Sc₂CoSi₂ (space group C2/m, No. 12); MS-B86bl; computed electronic band gap 0.00 eV
MgZn₃S₂TeSe (space group Pm, No. 6); HSE06; computed electronic band gap 2.18 eV
YHg3 (space group P63/mmc), (10-10) surface, 11.3 Å film; HSE06; computed electronic band gap 0.00 eV; vs experimental value: bulk YHg3 (P63/mmc): band gap 0 eV (a metal, no gap)
TiAu₄ (space group I4/m, No. 87), (101) face, slab thickness = 6.7 Å; HSE06; computed electronic band gap 0.00 eV
CsRu₂As₂ (space group I4/mmm, No. 139); PBEsol+DMFT; computed electronic band gap 0.00 eV
MgYAl, film with its surfaces parallel to the (101̄0) planes, thickness ≈ 9 Å, La substituted for the outermost Y; HSE06; computed electronic band gap 0.00 eV
HgGeSe (space group P2₁/m, No. 11), (010) face, slab thickness = 5.9 Å; r²SCAN; computed electronic band gap 0.98 eV
MoW₅Si₂ (space group P4̄m2, No. 115); HSE06; computed electronic band gap 0.00 eV
KTlO₂ (space group R3̄m, No. 166); r²SCAN; computed electronic band gap 1.30 eV
Mg₃ZnAl (space group C2/m, No. 12), (110) face, slab thickness = 12.5 Å; r²SCAN; computed electronic band gap 0.00 eV
Ni₂SnSb, film with its surfaces parallel to the (010) planes, ~10 Å thick, indexed on the ordered crystal's axes, outermost Sn replaced by In; HISS; computed electronic band gap 0.00 eV
YCuPb, film with its surfaces parallel to the (101̄0) planes, thickness ≈ 8 Å, Au substituted for the outermost Cu; MS0; computed electronic band gap 0.00 eV
LuIrAl (space group P-62m), (10-10) surface, 12.0 Å film; GGA-PBEsol; computed electronic band gap 0.00 eV
CaBi (space group P63/mmc), (10-10) surface, 8.4 Å film; HSE06 (remark: doubtful); computed electronic band gap 0.25 eV
Y₆Al₂O (space group Fm3̄m, No. 225), (111) face, slab thickness = 16.4 Å; HISS; computed electronic band gap 0.00 eV
Sc4PdCu2Ga (space group R-3m), (10-10) surface, 6.6 Å film; HSE06; computed electronic band gap 0.00 eV
Ni₂Sn₃ (space group R3̄c, No. 167); GGA-PBEsol; computed electronic band gap 0.00 eV
Sc₃Pt₂Al (space group Immm, No. 71); HISS+SOC; computed electronic band gap 0.00 eV
BaPdIn (space group C2/m, No. 12), (001) face, slab thickness = 22.8 Å; HSE06; computed electronic band gap 0.00 eV
CaBiS₂Br (space group C2/m, No. 12), (100) face, slab thickness = 13.2 Å; HSE06; computed electronic band gap 2.07 eV
HfRuFeGa (space group F4̄3m, No. 216), (110) face, slab thickness = 4.3 Å; PBEsol+DMFT; computed electronic band gap 0.00 eV
Sc₂Ag₃Ga₂ (space group Cmmm, No. 65), (110) face, slab thickness = 12.0 Å; HISS; computed electronic band gap 0.00 eV
Ga5Al7 (space group C2/m), (100) surface, 6.6 Å film; GGA-PBEsol; computed electronic band gap 0.00 eV
HfTaSe2Te2 (space group Cm), sheet, 3 layers; HSE06+D3(BJ); computed electronic band gap 0.00 eV